Crystal & Symmetry & Case & Functional & Remark & Result & lab value \\
\hline
Sr₃MoO₆ & C2/m, #12 & - & hybrid DFT (HSE06) & - & calculated E_g^dir 3.787 eV & - \\
Hf₂ReRh & P4/mmm, #123 & on the lattice of Hf2MnRh & DFT-PBEsol & - & elastic stiffness coefficient c13 189.7 GPa; elastic stiffness coefficient c33 425.7 GPa; elastic stiffness coefficient c44 101.9 GPa; VRH Poisson's ratio 0.323; longitudinal sound velocity v_l (polycrystalline) 5.002 km s⁻¹; transverse sound velocity v_t of the polycrystalline aggregate 2.558 km s⁻¹ & - \\
K₂AgRhCl₆ & Fm3̄m, #225 & - & hybrid DFT (HSE06) & - & effective mass of electrons 0.43 m₀ & - \\
Cs3RbRhO4 & Cm & - & M08-HX & - & net spin moment 0.33 μB/atom & - \\
MgCr₅Se₈ & F4̄3m, #216 & - & PET-OMat-S (machine-learned potential) & - & shear modulus (VRH average) 16.50 GPa; E_Hill 45.74 GPa; elastic stiffness coefficient c11 78.16 GPa; elastic stiffness coefficient c12 61.37 GPa; elastic stiffness coefficient c44 25.87 GPa; VRH Poisson's ratio 0.386 & - \\
Na2AgRhCl6 & Fm-3m & - & OFR2 & - & E_form -1.08 eV/atom & - \\
Hg5ZnSTe5 & P3m1 & - & DFT-PBEsol & - & volume per atom 31.9 Å^3/atom & - \\
Ag₅Al₆ & Immm, #71 & - & MACE-MPA-0 (machine-learned potential) & doubtful: it relaxed to a cell whose proportions differ from the given one's by over 8% & B_0 76 GPa & - \\
CBr₄ phase II & - & at 2 GPa & DD-RSH-CAM & - & calculated bandgap 4.85 eV & - \\
KBaP & F4̄3m, #216 & -1.2% biaxial strain in the (110) plane & hybrid DFT (HSE06) & doubtful & reciprocal of the direction-averaged inverse hole effective mass 1.232 m₀ & - \\
RuZrWN₂ & R3m, #160 & - & DFT-PBEsol & - & E_form -0.62 eV/atom & - \\
ordered Cd₀.₅Zn₀.₅Se & P3m1, #156 & - & DFT (LDA) & - & reciprocal of the direction-averaged inverse hole effective mass 0.250 m₀ & - \\
ordered Si₀.₁₂₅Ge₀.₈₇₅ & P4̄m2, #115 & at 3 GPa & DFT-PBEsol & doubtful: the gap is so narrow that the bands may be inverted & effective mass of electrons 0.11 m₀ & - \\
Ba₂TlNbO₆ & R3̄, #148 & +1.6% uniaxial strain along [0001], other dimensions held & MACE-MPA-0 (machine-learned potential) & - & elastic strain energy 2.145 meV/atom; uniaxial normal stress (compression negative) 2.709 GPa & - \\
HfIrCu & Cmcm, #63 & - & SevenNet-0 (machine-learned potential) & - & lowest Γ-point phonon frequency excluding acoustic modes (imaginary reported as negative) 32.07 1/cm & - \\
C₈H₅ClN₄ & P1̄, #2 & - & rVV10 & doubtful: the cell isn't fully relaxed & reciprocal of the direction-averaged inverse hole effective mass 2.030 m₀ & - \\
Ba₂Pd₆GaAs & R3̄m, #166 & - & r²SCAN+rVV10 & - & volume per atom 21.6 Å^3/atom & - \\
FeNiZn₄Cd₂ & P4/mmm, #123 & - & DFT-PBEsol & - & net spin moment 0.27 μB/atom & - \\
WC₂ & R3̄m, #166 & - & optB86b-vdW & - & electronic density of states near the Fermi level (within about 0.2 eV) 0.271 states/eV per atom; mean carrier speed at the Fermi energy 9.197 10⁵ m/s & - \\
ScNbMn₂ & P4/mmm, #123 & - & DFT-PBEsol & - & net spin moment 0.34 μB/atom & - \\
CaPd₂GeSi & P4/nmm, #129 & - & MACE-MPA-0 (machine-learned potential) & - & elastic stiffness coefficient c44 30.26 GPa; VRH Poisson's ratio 0.378; longitudinal sound velocity v_l (polycrystalline) 4.430 km s⁻¹; transverse sound velocity v_t of the polycrystalline aggregate 1.963 km s⁻¹; Debye temperature (elastic) 249.2 K & - \\
BaGe6 & Cmcm & - & hybrid DFT (HSE06) & - & volume per atom 24.0 Å^3/atom & volume 22.73 Å³/atom (293 K, diffraction) \\
Ga₇AlTeSe₇ & P3m1, #156 & +1% uniaxial strain along [1-100] & r²SCAN+D3(BJ) & - & elastic strain energy 0.640 meV/atom; uniaxial normal stress (compression negative) 0.892 GPa & - \\
Ca₂LaInS₄ & P2/m, #10 & +2.4% biaxial strain in the (001) plane & SCAN+rVV10 & - & elastic strain energy 6.682 meV/atom; mean biaxial stress (tension positive) 1.728 GPa & - \\